Compound, Space group, System, Theory, Remark, Result, observed
MoSSe, "P-6m2, #187", -, PBE0, -, calculated largest spacing between adjacent energy levels near the Fermi level 1.902 eV; calculated energy gap between occupied and unoccupied states 1.902 eV, "MoSSe (P3m1): optical gap = 1.78 eV (film, 1 layer, 0 K, photoluminescence of the neutral exciton)"
HgSiN₂, "R3m, #160", "Ge substitutional on Si, 1/7 substitution", SCAN, doubtful: it includes the strain energy of another functional's geometry, substitution energy E_sub 1.77 eV, -
ordered Hf₀.₇₅Zr₀.₂₅Se₂, "P-3m1, #164", -, PET-OMat-S+D3(BJ) (machine-learned potential), -, elastic stiffness constant C44 17.66 GPa; ΔH_mix relative to HfSe₂ (P-3m1) and ZrSe₂ (P-3m1) 0.460 meV/atom; ν (Hill average) 0.211, -
ZrSnSe₄, "P2/m, #10", "two-dimensional structure, layer number N = 1", PBE+D3(BJ), -, energy of cleavage 0.39 J/m², -
Nb₂W₃, "Fmmm, #69", "neutral missing W atom (14-fold site), supercell size: 35 atoms, chemical potential limit: Nb-rich", r2SCAN, -, defect formation energy 4.18 eV, -
Ti2CN, P4/mmm, "(110) surface, 8.6 Å film", PBEsol, doubtful: it includes the strain energy of another functional's geometry, surface formation energy 1.64 J/m², -
ordered Mg₀.₈Zn₀.₂O, "C2/m, #12", "(100) facet, 8.6 Å thin film", r2SCAN+rVV10, doubtful: it includes the strain energy of another functional's geometry, surface formation energy 3.47 J/m², -
ZrO2, P42/nmc, "(100) surface, 9.0 Å film", PBE0@PBE, -, EA 1.03 eV, ZrO2 (phase not stated): electron affinity = 2.07 eV
TiCo₂Hg, "Fm-3m, #225", -, LDA, doubtful: it includes the strain energy of another functional's geometry, formation energy from the elements -0.11 eV atom⁻¹, -
NbMo₂, "P-3m1, #164", "(0001) facet, 8.4 Å thin film", PBE, -, average nearest-neighbor distance 2.615 Å; height difference between the highest and lowest nuclei in the film 6.886 Å; shortest interatomic distance d_min 2.471 Å, -
InGaAs2, P3m1, "neutral In-on-Ga antisite, 36-atom cell, from the pure elements", PET-OMat-S+D3(BJ) (machine-learned potential), -, defect formation energy 0.14 eV, -
chalcostibite CuSbS₂, "Pnma, #62", -, HSE06, -, calculated smallest direct gap 1.661 eV, "smallest direct gap = 1.45 eV (powder, diffuse reflectance)"
ZrMo₂O₈, "P-3m1, #164", "two-dimensional structure, 3 ML", PBE+D3(BJ), -, average nearest-neighbor distance 1.791 Å; z_max − z_min of the atomic positions 18.86 Å; avg. interlayer spacing 5.954 Å, -
ordered Ba₀.₇₅Sr₀.₂₅SnO₃, "Im-3m, #229", -, rigid-ion Morse (force field), -, B0 154 GPa, -
SnSiGeO₆, "P1, #1", -, PBEsol, doubtful, mh* (harmonic average over directions) 3.988 m0, -
K₂BiSbO₆, "R3, #146", -, PBEsol+D3, -, formation energy from the elements -1.44 eV atom⁻¹, -
NbWGe2Si2, C2/m, -, PET-MAD-S 1.6 (machine-learned potential), -, mean atomic volume 14.8 Å^3/atom, -
Zn17GaSe3S6Te9, Cm, -, AM05, doubtful, largest atomic spin magnetic moment 0.062 Bohr magnetons, -
inverse spinel Mg2SnO4, Imma, "Al substituting for Sn, 1 in 4", LDA, doubtful: it includes the strain energy of another functional's geometry, substitution energy E_sub -1.57 eV, -
Ga₂AlAsSb₂, "Imm2, #44", "neutral As on the Sb site (next to 4 Ga), 30-atom supercell, elemental reference states", PW91, doubtful: it includes the strain energy of another functional's geometry, defect formation energy -0.59 eV, -
Sc4Y2AlGaN8, Fmmm, -, PET-OMAD-S (machine-learned potential), -, transverse elastic wave velocity in the polycrystal 4.893 km s⁻¹; Debye characteristic temperature from elastic data 716.8 K, -
CoRhAl₂, "P4/mmm, #123", -, PBE, -, mean atomic volume 12.6 Å^3/atom, -
Na₂Ag₄S₃, "C2/m, #12", -, r2SCAN, -, mean atomic volume 20.2 Å^3/atom, -
ordered WS₀.₂₅Se₁.₇₅, "P3m1, #156", "neutral missing Se atom (site 3 of 7), 36-atom supercell, elemental reference states", PBE+D3(BJ), -, defect formation energy 3.10 eV, -